Simulation summary

r2SCAN gives ZnSi2C4 (R-3m, rhombohedral) a ΔHf of 0.79 eV atom⁻¹.
r²SCAN+rVV10 gives NdRu2Ir2B4 (I41cd, tetragonal) a maximum Drude plasma frequency of 2.65 eV and a ratio of the largest to the intermediate principal plasma frequency of 1.0.
phonons alone in PBEsol, at 300 K gives CaLa3H8 (Pm-3m, cubic) an electronic mean free path ℓ at room temperature of 7.7 nm.
r2SCAN gives InSn2Cl5 (I4/mcm) a lightest principal electron mass of 0.43 m0, an effective electron mass mn* in the direction of largest mass of 45.54 m0, a m*_DOS,e of 1.77 m0, a vertical energy gap from the conduction band edge to the next band up of 0.53 eV, a closest approach in energy of the next band to the lowest conduction band in the vicinity of the CBM of 0.22 eV and a hole effective mass in the lightest direction of 1.72 m0.
r2SCAN predicts that YbNiSiF (P4/nmm, tetragonal) has a ΔHf of -1.91 eV atom⁻¹.
HSE06 gives Bi2GaSe4Cl (C2/m, monoclinic) a calculated energy band gap of 1.74 eV.
r2SCAN gives Lu2NiSn6 (Cmmm, orthorhombic) a width of the spectral range with hyperbolic behavior of 0.00 eV, a chroma of 4, a CIELAB lightness of 83, a CIE a* of 0.00, a b* (yellowness/blueness) of 4 and a plasma energy (minimum over polarisation directions) of 3.51 eV.
r2SCAN gives CsPt6P2 (I4/mmm, tetragonal) a ΔHf of -0.45 eV atom⁻¹.
HSE06 gives K4H3Cl (Pm-3m, cubic) a calculated energy band gap of 4.39 eV.
PBE gives LaRuSi (I41md, tetragonal) a ΔHf of -0.60 eV atom⁻¹.
r2SCAN gives BaTaO3F (Cmc21, orthorhombic) a ΔHf of -3.48 eV atom⁻¹.
r2SCAN gives LiNiAl2 (R-3m) a ΔHf of -0.39 eV atom⁻¹.
r²SCAN+rVV10 gives rhenium sulfide selenide (ReSeS) (F-43m, cubic) (without spin polarization) a calculated energy band gap of 0.64 eV. As measured, ReSeS (alloy, P-1) has an optical gap of 1.39 eV (exciton peak in optical absorption).
PBE predicts that NdNiAs (P63/mmc, hexagonal) (compare: mixture) (remark: 4f levels left out) has a V_atom (PBE) of 19.84 A^3/atom and a formation energy ΔEf at the Perdew–Burke–Ernzerhof level of -1.034 eV atom⁻¹.
r²SCAN+rVV10 gives CaBeI4 (Cmcm, orthorhombic) a net spin moment of 0.00 μ_B/atom.
r2SCAN gives CuCl (I41/amd) a ΔHf of -0.54 eV atom⁻¹. Experiment gives CuCl (cubic, F-43m) a formation enthalpy of -136 kJ/mol.